1. Pb3Se2Te [Immm], neutral Pb vacancy (site 2 of 2), 30-atom cell, from the pure elements: PET-OMAD-S (machine-learned potential) defect formation enthalpy ΔH$_{f}$ 1.50 eV
2. TiSn$_{2}$Se$_{6}$ [R$\bar{3}$], atomically thin sheet, 2 layers thick: DFT-LDA (remark: doubtful: the cells may differ in a second way, such as a distortion that only some of them made, so their differences needn't come from the stated change) calculated energy band gap 0.00 eV
3. β-MoTe$_{2}$: r2SCAN+rVV10 E$_{f}$ -0.29 eV atom⁻¹; vs experiment: formation enthalpy -84 kJ/mol, or -0.2902 eV/atom (powder, 298.15 K, quoted from O'Hare and Hope)
4. ScSbSe$_{2}$Te [R3m], atomically thin sheet, 1L: vdW-DF-cx (remark: doubtful: it includes the strain energy of another functional's geometry) E$_{f}$ -0.83 eV atom⁻¹
5. InCu$_{3}$O$_{2}$ [R$\bar{3}$m]: GGA-PBE near-Fermi-level density of states (DOS, window half-width ≈ 0.2 eV) 0.079 states/eV per atom
6. AlTaO$_{4}$ [P2/c], (001) surface, film 4.9 angstroms in thickness: HSE06@PBE conduction band minimum below the vacuum level 3.44 eV
7. 1T-Sc$_{2}$CCl$_{2}$ [P$\bar{3}$m1], atomically thin sheet, 3 layers thick: HSEsol conduction band minimum below the vacuum level 4.81 eV
8. WSSe [R3m], sheet, 2 layers: DFT-LDA (remark: doubtful) conduction band minimum below the vacuum level 4.82 eV
9. fcc Rh, (111) surface, film 8.7 angstroms in thickness: GGA-PBEsol γ$_{surf}$ 2.44 J/m²
10. ordered Zr$_{0.5}$Ti$_{0.5}$Te$_{2}$ [P2/m], atomically thin sheet, 3 layers thick: DFT-LDA cleavage energy E$_{cl}$ 0.44 J/m²
11. NbMo [Cmmm], (100) surface, film 6.5 angstroms in thickness: GGA-PBE mean NN distance 2.648 Å, film thickness (nucleus to nucleus) 4.753 Å, smallest interatomic separation 2.627 Å
12. Fe [Fm$\bar{3}$m], (110) surface, film 10.8 angstroms in thickness: r2SCAN+rVV10 (remark: doubtful) workfunction 4.55 eV; vs experiment: Fe (Im-3m): work function 5.12 eV ((110) face)
13. GeBi$_{2}$Te$_{4}$ [R3m], neutral Li interstitial, 28-site supercell, all Δμ = 0 relative to the elemental phases: rVV10 defect formation enthalpy ΔH$_{f}$ -0.75 eV
14. beta-Sn$_{3}$N$_{4}$, (0001) surface, film 5.2 angstroms in thickness: GGA-PBE workfunction 5.72 eV
15. alpha-PbO2-type TiO$_{2}$, F at the O position, sublattice concentration 1/16: SevenNet-0 (machine-learned potential) substitution energy E$_{sub}$ -0.32 eV
16. zinc-blende GaSb [F$\bar{4}$3m], (110) surface, film 8.8 angstroms in thickness: PBE+D3(BJ) ionisation energy 4.54 eV; vs experiment: ionisation energy 4.76 eV (single crystal, (110) face, photoelectric threshold)